Calculations on triclinic MgMo$_{3}$S$_{4}$ [P$\bar{1}$] with r²SCAN yield an ε$_{s}$ of 19.

Calculations on Ca6Sn2NF [Fm-3m] with r²SCAN yield an ε$_{s}$ of 28.

Calculations on HfSe3 [P21/m] with r2SCAN and r2SCAN+rVV10 yield an ε$_{s}$ of 13.

Calculations on MnTiVSe2S2 [Cm] with r2SCAN and PBEsol+U yield an ε$_{s}$ of 27.

Calculations on Rb2S [Pnma] with r2SCAN and r2SCAN+rVV10 yield an ε$_{s}$ of 8.

With r2SCAN+U and HSE06, we obtain for Zn2MnF6 [R3] an ε$_{s}$ of 6.

With r2SCAN and r2SCAN+rVV10, we obtain for triclinic ZnAl$_{2}$Te$_{2}$Se$_{2}$ [P1] an ε$_{s}$ of 9.

Calculations on tetragonal barium tungstate with r²SCAN yield an ε$_{s}$ of 9. When BaWO4 (I41/a) is measured, the static permittivity is 8.4 (powder, microwave permittivity measurement).

Calculations on monoclinic Ga$_{2}$Ge$_{2}$O$_{7}$ [P2$_{1}$/c] with r²SCAN yield an ε$_{s}$ of 11.

Calculations on rhombohedral Sr$_{3}$Mn$_{2}$O$_{6}$ [R$\bar{3}$c] with r2SCAN+U and HSE06 yield an ε$_{s}$ of 14.

Calculations on monoclinic vanadium(V) oxide [C2/m] with r2SCAN and r2SCAN+rVV10 yield an ε$_{s}$ of 18. Experiment gives V2O5 (Pmmn) a static permittivity of 13.84.

Calculations on RbNdTe2 [R-3m] with r2SCAN and r2SCAN+rVV10 yield an ε$_{s}$ of 12.

With r²SCAN, we obtain for Ag2CdSiS4 [I-42m] an ε$_{s}$ of 9.

Calculations on Ba2SrO3 [Immm] with r²SCAN yield an ε$_{s}$ of 40.

Calculations on rhombohedral TlPrTe$_{2}$ [R$\bar{3}$m] with r2SCAN and r2SCAN+rVV10 yield an ε$_{s}$ of 20.

With r²SCAN, we obtain for Ruddlesden-Popper Ba$_{2}$ZrO$_{4}$ an ε$_{s}$ of 36.

Calculations on YSbS3 [P21/m] with r2SCAN and r2SCAN+rVV10 yield an ε$_{s}$ of 27.

With r2SCAN+U and HSE06, we obtain for Li3FeF6 [Pna21] an ε$_{s}$ of 8.

With r²SCAN, we obtain for tetragonal Sr$_{2}$Cu$_{2}$TeSeF$_{2}$ [P4mm] an ε$_{s}$ of 12.

Calculations on monoclinic nickel cobalt cyclotetraphosphate [C2/c] with r2SCAN+U and HSE06 yield an ε$_{s}$ of 6.

Calculations on monoclinic BaBi$_{2}$F$_{8}$ [C2/m] with r²SCAN yield an ε$_{s}$ of 28.

With r²SCAN, we obtain for orthorhombic CsBeAsO$_{4}$ [Pna2$_{1}$] an ε$_{s}$ of 7.

Calculations on monoclinic Zn$_{2}$CoTa$_{2}$O$_{8}$ [C2/c] with r2SCAN+U and HSE06 yield an ε$_{s}$ of 18.

Calculations on BaCo2V2O8 [R-3] with r2SCAN+U and HSE06 yield an ε$_{s}$ of 11.

Calculations on FeV3(PO4)6 [R3] with r2SCAN+U and HSE06 yield an ε$_{s}$ of 22.

Calculations on Sr6YMn(BO3)6 [P-1] with r2SCAN+U and HSE06 yield an ε$_{s}$ of 10.

Calculations on orthorhombic BaZn$_{2}$Si$_{2}$O$_{7}$ [Cmcm] with r²SCAN yield an ε$_{s}$ of 9.

With r2SCAN and r2SCAN+rVV10, we obtain for Cu(C4H4N2)(SCN) [P21] an ε$_{s}$ of 5.

With r2SCAN and HSE06, we obtain for trigonal BaIrTeO$_{6}$ [P312] an ε$_{s}$ of 10.

With r2SCAN and r2SCAN+rVV10, we obtain for rhombohedral thallium bismuth sulfide [R$\bar{3}$m] an ε$_{s}$ of 85.

Calculations on Ag2TiTeO6 [R3] with r²SCAN yield an ε$_{s}$ of 14.

With r²SCAN, we obtain for orthorhombic Tm(SeO$_{3}$)Cl [Pnma] an ε$_{s}$ of 8.